Simulation summary

compound  symmetry  case  measured  theory  remark  result
In2AlP3  P-3m1  neutral In vacancy, 24-atom cell, from the pure elements  -  PET-MAD-S 1.6 (machine-learned potential)  -  defect formation energy 2.82 eV
ordered Sn0.5Si0.5O2  C222_1  -  -  DFT (PBEsol)  -  volume 16.2 Å3/atom
alpha-sodium molybdate  -  -  formation enthalpy -364 kcal/mol (298 K)  WC  -  E_f -2.08 eV per atom
AlGa4InP6  P3m1  neutral V_P (site 1 of 6), 36-site supercell  -  DFT (PBE)  -  average outward relaxation of the first-neighbor shell around the defect -0.272 angstrom; max. displacement of host atoms 0.365 angstrom
manganese (Mn)  P4_132  (001) slab, 4.4 Å slab  Mn (I-43m): work function 4.1 eV (photoelectric)  DFT (PBE)  doubtful  electron work function 4.54 eV
defect chalcopyrite zinc indium selenide  -  neutral In_Zn, biaxially strained by -1% in the (001) plane, supercell of 35 atoms, pure-element chemical potentials  -  DFT (PBE)  doubtful: it includes the strain energy of another functional's geometry  defect formation energy 1.26 eV
Ti2Mo3  C2/m  -  -  DFT-LDA  doubtful: it includes the strain energy of another functional's geometry  E_f -0.10 eV per atom
Ge7Si  P3m1  B substituting for Si, 1 in 4  -  DFT (PBEsol)  doubtful  substitution energy E_sub 0.90 eV
BiIn2Ag3O6  C2/m  -  -  MACE-MPA-0 (machine-learned potential)  -  E_f -1.09 eV per atom
ordered W0.6Mo0.4  Fmmm  (010) slab, 9.0 Å slab  -  DFT (PBE)  -  N(E) within ~0.2 eV of E_F 0.856 states/eV per atom
lutetium pyrosilicate (Lu2Si2O7)  C2/m  -  optical gap 7.15 eV (10 K, exciton peak in synchrotron VUV luminescence excitation)  PBE0@PBE  -  theoretical electronic band gap 7.42 eV
ordered ThSi0.5Ge0.5O4  I-4m2  -  -  r2SCAN meta-GGA  -  harmonic mean of the directional hole effective masses 1.430 mₑ; shear modulus (VRH average) 57.52 GPa; Young's modulus E in the Hill approximation 155.3 GPa; maximum zone-centre phonon frequency ω_max of the modelled cell 894.7 cm-1; energy relative to the composition-weighted average of ThSiO4 and ThGeO4 in their I41/amd forms 4.719 meV atom⁻¹; Hill-averaged Poisson ratio 0.350
nickel tungstate (NiWO4)  P2/c  (001) slab, 9.8 Å slab  bulk NiWO4 (wolframite, P2/c): band gap 2.97 eV  HSE06 hybrid DFT  -  theoretical electronic band gap 3.29 eV
TiGeSi  Fdd2  (100) slab, 4.9 Å slab  -  DFT (PBEsol)  -  theoretical electronic band gap 0.00 eV
silver (Ag)  R-3m  -  Ag (Fm-3m): density 10.5 g/cm³ (bulk)  r2SCAN meta-GGA  -  unit-cell parameter a 2.887 angstrom; c-axis lattice parameter 21.59 angstrom; volumetric mass density 10.34 g cm⁻³; average distance from each atom to its closest neighbor 2.887 angstrom; minimum atomic pair distance r_min 2.887 angstrom
C3Si  P-4m2  under +1% of biaxial strain in the (001) plane  -  DFT (PBEsol)  -  theoretical maximum gap around the Fermi energy 1.297 eV; theoretical energy gap between occupied and unoccupied states 1.297 eV
ordered TiSi0.75Ge0.25  Cmmm  -  -  MS2  doubtful: it includes the strain energy of another functional's geometry  E_f -0.45 eV per atom
ZrW3O8  P1  -  -  DFT (PBE)  -  volumetric mass density 9.875 g cm⁻³; average distance from each atom to its closest neighbor 2.042 angstrom; unit-cell parameter a 4.814 angstrom; length of lattice vector b 5.002 angstrom; c-axis lattice parameter 5.544 angstrom; Zr–neighbour distance averaged over the 7 closest atoms 2.161 angstrom
CdGePAs  R3m  -  -  SevenNet-l3i5 (machine-learned potential)  -  shear modulus (VRH average) 16.61 GPa; Young's modulus E in the Hill approximation 44.46 GPa; C11 69.70 GPa; C12 40.28 GPa; C13 27.06 GPa; C33 84.33 GPa
LiAgF2  P63/mmc  (11-20) surface, 7.3 Å film  -  PET-MAD-S 1.6 (machine-learned potential)  -  surface energy σ 0.68 J/m2
ordered Ge0.75Si0.25  Imm2  (010) slab, 13.1 Å slab, dangling bonds saturated with H  -  HSE06@PBE  -  theoretical lowest direct bandgap 1.040 eV
ZnAl  R-3m  (11-20) surface, 4.3 Å film  -  SevenNet-l3i5 (machine-learned potential)  -  surface energy σ 0.89 J/m2
ordered Si0.5Ge0.125Sn0.375  P2  As_Sn (next to 2 Si and 2 Sn), 1 out of 12  -  PET-OMat-S (machine-learned potential)  -  substitution energy E_sub -0.23 eV
TiMoSi2  Pmn21  (100) surface, 3.9 Å film  -  PET-MAD-S 1.6 (machine-learned potential)  -  surface energy σ 1.98 J/m2
InAlSTe2  -  I substituting for Te (6-fold site) in a sheet, 25% I  -  DFT (PBE)  -  N(E) within ~0.4 eV of E_F 0.279 states/eV per atom
delta′-dititanium nitride  -  neutral O_i, 30-atom host supercell, Ti-rich regime  -  DFT-LDA  doubtful: it includes the strain energy of another functional's geometry  defect formation energy -5.62 eV
WC-type MoN  P-6m2  (11-20) surface, 8.5 Å film  -  r2SCAN meta-GGA  doubtful: it includes the strain energy of another functional's geometry  surface energy σ 2.03 J/m2
arsenic trisulfide (As2S3)  -  two-dimensional crystal  -  HSE06@PBE  -  electron affinity (EA) 3.05 eV
tungsten digermanide (WGe2)  I4/mmm  (001) slab, 16.4 Å slab  -  r2SCAN+rVV10  -  N(E) within ~0.2 eV of E_F 0.498 states/eV per atom
Sn2Cd2Ni3  C2/m  -  -  DFT (PBE)  -  volume 18.2 Å3/atom
aluminum (Al)  -  (311)-oriented film, ~11 Å thick  -  DFT (PBEsol)  -  theoretical electronic band gap 0.00 eV
cadmium oxide (CdO)  F-43m  -  CdO (Fm-3m): volume 12.94 Å³/atom (diffraction)  MACE-MPA-0+D3(BJ) (machine-learned potential)  -  volume 16.7 Å3/atom